Formula	Symmetry	Case	measured	Theory	Remark	Result
Na2BrCl	Cmmm	-	-	DFT (PBEsol)	-	average ε∞ 2.181; mean long-wavelength refractive index 1.477
Ga₇PSb₆	I4̄m2	-	-	MACE-MPA-0 (machine-learned potential)	-	atomic volume 28.4 Å³ per atom
CaPtN	P4/mmm	-	-	WC	-	N(E) within ~0.2 eV of EF 0.340 states/eV per atom; ⟨vF⟩ 7.505 10⁵ m/s
half-Heusler ScPdSb	-	-	-	r2SCAN meta-GGA	-	atomic volume 21.3 Å³ per atom
ZnHg4S4Te	I-4	-	-	MACE-MPA-0 (machine-learned potential)	-	atomic volume 27.2 Å³ per atom
Ga₂GeTe₄	C2/m	-	-	AM05	doubtful: it includes the strain energy of another functional's geometry	formation energy per atom -0.13 eV per atom
ordered In₀.₅Al₀.₅Sb	R3m	+0.75% biaxial strain in the (0001) plane	-	PET-OMAD-S (machine-learned potential)	-	E_strain 1.061 meV/atom; mean in-plane stress σ∥ (positive = tensile) 0.741 GPa
In₃Al₃As₄Sb₂	Cm	-	-	DFT (PBEsol)	-	atomic volume 27.4 Å³ per atom
NbCu2Al	P63/mmc	-	-	SevenNet-0 (machine-learned potential)	without LO-TO splitting	highest optical phonon frequency at Γ 341 cm-1
InGaZnO₄	R3m	+2% uniaxial strain along [0001]	-	r2SCAN meta-GGA	-	E_strain 2.777 meV/atom; uniaxial tensile stress (negative in compression) 3.866 GPa
Co2P2O7	C2/m	-	-	HISS	without LO-TO splitting	highest optical phonon frequency at Γ 1206 cm-1
La₂PTe	R3̄m	on the lattice of La2AsTe	-	HSE06 hybrid DFT	without LO-TO splitting	highest optical phonon frequency at Γ 241 cm-1
LaTiN₂	R3̄m	-	-	DFT (PBEsol)	-	directionally averaged resistivity–mean free path product 11.98 10⁻¹⁶ Ω m²; basal-plane ρλ 12.20 10⁻¹⁶ Ω m²; product of resistivity and electron mean free path along the c direction 11.58 10⁻¹⁶ Ω m²; Poisson's ratio νH in the Hill approximation 0.247; aggregate compressional wave velocity VP 7.049 km s⁻¹; polycrystalline shear wave velocity 4.085 km s⁻¹
ordered Ge₀.₂₅Si₀.₇₅	R3m	+0.8% biaxial strain in the (0001) plane	-	PBEsol on HSE06 bands + SOC	-	isotropically averaged electron mobility μe at room temperature 1070 cm²/(V s); mean electron mobility in the plane of strain at room temperature 1132 cm²/(V s); electron mobility μ⊥ (perpendicular to the strained plane, T = 300 K) 947.7 cm²/(V s)
Zr₂TaSi₂	P4/mbm	-	-	HSE12	-	N(E) within ~0.2 eV of EF 0.265 states/eV per atom
RbCuS	P63/mmc	-	-	DFT-LDA	-	elastic stiffness coefficient c13 21.47 GPa; elastic stiffness coefficient c33 73.83 GPa; elastic stiffness coefficient c44 22.61 GPa; Poisson's ratio νH in the Hill approximation 0.260; aggregate compressional wave velocity VP 4.516 km s⁻¹; polycrystalline shear wave velocity 2.573 km s⁻¹
MgAg₅	P6̄2m	-	-	SevenNet-l3i5 (machine-learned potential)	-	atomic volume 18.1 Å³ per atom
Al₈P₄As₃Sb	P3m1	-	-	DFT (PBEsol)	-	ΘD (elastic) 411.6 K
CaLaNO	R3m	on the lattice of SrLaNO	-	mBJ	-	calculated smallest direct gap 3.054 eV
MgAgAs-type TiPtGe	-	-	-	DFT (PBEsol)	-	atomic volume 17.3 Å³ per atom
YTaO₄	P4/nbm	-	YTaO4 (P2/c): volume 12.22 Å³/atom (diffraction)	DFT (PBEsol)	-	atomic volume 11.9 Å³ per atom
Na₂ZnSiTe₄	I4̄	-	-	DFT-LDA	-	electron effective mass m* 1.19 m_e
SrZn₂O₃	Immm	-	-	r2SCAN+D3(BJ)	-	average ε∞ 4.145; mean long-wavelength refractive index 2.036
Sn₂In₂Te₅	P3̄m1	-	-	mBEEF	doubtful: it includes the strain energy of another functional's geometry	formation energy per atom -0.26 eV per atom